DFT results

Fr2CaH4 (I4/mmm) by SOGGA → mean atomic volume 22.7 Å³ per atom
BaSrCuAs2 (Cmc21) by DFT (LDA) → mean atomic volume 26.2 Å³ per atom
Ir2CdAl (P4/mmm) by PET-OMat-S (machine-learned potential) → mean atomic volume 15.4 Å³ per atom
AgGaTe2 (R-3m) by DFT-PBEsol → mean atomic volume 23.8 Å³ per atom; vs measured: AgGaTe2 (I-42d): volume = 29.51 Å³/atom (diffraction)
B4 magnesium selenide, +0.75% axial strain in the [1-100] direction by DFT (LDA) → mean atomic volume 25.3 Å³ per atom
Hf2GaSb3 (P-4m2), at 3 GPa by hybrid DFT (HSE06) → mean atomic volume 21.4 Å³ per atom
WZrTa2Ge2 (I4mm) by r2SCAN-L → mean atomic volume 17.7 Å³ per atom
HfPd2 (Fddd) by DFT (r2SCAN) → mean atomic volume 16.7 Å³ per atom
SrCaPt2Mg (Imm2) by DFT-PBEsol → mean atomic volume 22.8 Å³ per atom
Ti2Ta4CN5 (P3m1) by hybrid DFT (HSE06) → mean atomic volume 10.5 Å³ per atom
HfZrTiTe6 (P312) by DFT (LDA) → mean atomic volume 26.8 Å³ per atom
AuAgSn (P4/nmm) by AM05 → mean atomic volume 19.7 Å³ per atom
Ba3Ca3Bi2SbH3 (R32) by SevenNet-0 (machine-learned potential) → mean atomic volume 30.3 Å³ per atom
CaAuAg (Imm2) by PET-OMAD-S (machine-learned potential) → mean atomic volume 21.8 Å³ per atom
ordered MgSe0.6Te0.4 (Imm2) by hybrid DFT (HSE06) → mean atomic volume 29.1 Å³ per atom
β-tungsten by GFN1-xTB (tight binding) → mean atomic volume 17.7 Å³ per atom; vs measured: volume = 16.42 Å³/atom (diffraction)
In2AlNAs2 (Cm) by PET-OMAD-S (machine-learned potential) → mean atomic volume 21.3 Å³ per atom
ordered Hf0.5Ti1.5P (I4mm) by BLYP → mean atomic volume 16.2 Å³ per atom
TaTiSi (I4/mmm) by PET-OMat-S (machine-learned potential) → mean atomic volume 15.7 Å³ per atom
Nb2W3Al (R-3m) by r2SCAN+SOC → mean atomic volume 16.9 Å³ per atom
YScB4 (P6/mmm) by DFT (LDA) → mean atomic volume 10.5 Å³ per atom
kesterite Ag2ZnSnTe4, +0.75% equibiaxial strain in (001) by HSEsol → mean atomic volume 31.3 Å³ per atom
LaFeAl4Ge2 (R-3m) by SevenNet-l3i5 (machine-learned potential) → mean atomic volume 20.1 Å³ per atom
PbMgSnTe3 (Imm2) by DFT (r2SCAN) → mean atomic volume 31.4 Å³ per atom